Q: What does MS-PBEl give for tetragonal CsN2 [I4/mmm]?
A: The theoretical energy band gap is 0.0 eV.

Q: What does hybrid DFT (HSE06) give for tetragonal YZr2N3 [I4/mmm] ((001)-plane biaxial strain: +1%, cell clamped out of plane)?
A: The theoretical energy band gap is 0.0 eV.

Task: estimate the hybrid DFT (HSE06) result for hexagonal La3CuSnSe7 [P63] ((0001)-plane biaxial strain: +2.4%, cell clamped out of plane).
Answer: theoretical energy band gap 2.3 eV

Q: What does DFT (PBEsol) give for triclinic CsGaCl3 [P-1]?
A: The theoretical energy band gap is 3.7 eV.

Q: What does DFT (r2SCAN) give for AgTlTe [P4/nmm]?
A: The theoretical energy band gap is 0.7 eV.

Q: What does HSEsol give for tetragonal Na2MgSiSe4 [I-42m] (same cell size and shape as Na2CdSiSe4)?
A: The theoretical energy band gap is 2.8 eV.

Task: estimate the PBEsol+DMFT result for hexagonal ZrNiZnAl [P-6m2].
Answer: theoretical energy band gap 0.0 eV

Task: estimate the DFT (r2SCAN) result for AgInC4N4 [P-43m] (at 1.5 GPa).
Answer: theoretical energy band gap 4.4 eV

Task: estimate the HSE06+D3(BJ) result for monoclinic ZrPtS4 [Cm] (remark: doubtful).
Answer: theoretical energy band gap 0.3 eV

Task: estimate the optB88-vdW result for orthorhombic FePdNi2B2 [Fmm2] (remark: not the ground state).
Answer: theoretical energy band gap 0.0 eV

Q: What does HSEsol give for trigonal MgGeSnS3 [P3m1]?
A: The theoretical energy band gap is 0.6 eV.

Task: estimate the DFT (PBEsol) result for scheelite-type BaMoO4 [I41/a].
Answer: theoretical energy band gap 4.0 eV
In experiments on it, the optical gap is 4.5 eV (scheelite, powder, ball-milled 5 h at 500 rpm, crystallite size 24 nm, UV-Vis absorption).

Task: estimate the HISS+SOC result for monoclinic LuScAu2O6 [P2/m].
Answer: theoretical energy band gap 2.4 eV

Task: estimate the hybrid DFT (HSE06) result for orthorhombic Pt3Pd3Ge2Si [Amm2].
Answer: theoretical energy band gap 0.0 eV

Task: estimate the hybrid DFT (HSE06) result for beta-CoAl ([001]–[110] shear strain: +3%).
Answer: theoretical energy band gap 0.0 eV
In the lab, unstrained CoAl (Pm-3m) shows a band gap of 0 eV (metallic, no gap).

Q: What does DFT (PBEsol) give for 2H-SiC [P63mc] ((11-20) biaxial strain, ε = +0.75%)?
A: The theoretical energy band gap is 2.1 eV.
As measured, unstrained SiC (P63mc) has a band gap of 3.33 eV (optical).